Simulation summary

Crystal  Symmetry  System  measured  Method  Remark  Result
rhombohedral BiGaSeTe₂  R3̄m, no. 166  -  -  LDA  -  volume 27.7 Å³ per atom
rhombohedral PdPt₂Te₃Se₃  R3, no. 146  -  -  PBEsol  -  bulk modulus 71 GPa
tetragonal TbMn₂Si₂  I4/mmm, no. 139  -  -  r2SCAN  not the ground state; doubtful: the cell isn't fully relaxed  volume 15.7 Å³ per atom
rhombohedral CdTl₄P₄S  R3m, no. 160  external pressure of 0.5 GPa  -  HISS  -  calculated band gap 0.27 eV
Cu3Au-type Pt₃Sn  -  +2% biaxial strain parallel to (001)  -  r2SCAN  -  density of states within about 0.2 eV of the Fermi level 0.262 states/eV per atom; mean Fermi velocity 3.545 10⁵ m/s; energy relative to the unstrained cell 9.090 meV/atom; mean in-plane stress, positive in tension 4.279 GPa
trigonal NaIrTe₂  P3̄m1, no. 164  -  -  RPA@r2SCAN  -  formation energy -0.60 eV per atom
LiZnPO4  I-4  +1% uniaxial strain along [100]  unstrained LiZnPO4 (Cc): volume = 11.97 Å³/atom (diffraction)  r2SCAN  -  volume 11.8 Å³ per atom
RbCdIrH6  F-43m  -  -  BLYP+D3(BJ)+SOC  without LO-TO splitting  highest zone-center phonon 1998 cm⁻¹
PdAg3N  Pm-3m  -  -  HSE06  -  formation energy 0.52 eV per atom
cubic Ca₃MgTe₄  P4̄3m, no. 215  -  -  PET-OMat-S (machine-learned potential)  -  shear modulus (Hill average) 4.59 GPa; Young's modulus (Hill average) 13.04 GPa; highest zone-centre vibration of the computed cell 223.1 cm⁻¹; energy of mixing from MgTe and CaTe in the F-43m structure 14.56 meV/atom; Poisson's ratio (Hill average) 0.420; longitudinal speed of sound in a polycrystal 3.213 km/s
tetragonal Au₂Zn  I4/mmm, no. 139  -  -  HSE06  -  calculated band gap 0.00 eV
orthorhombic Mo₂NiRh  Pmm2, no. 25  constrained to the Mo₂IrRh lattice  -  PBEsol  -  phonon-limited resistivity at 300 K 19.6 μΩ cm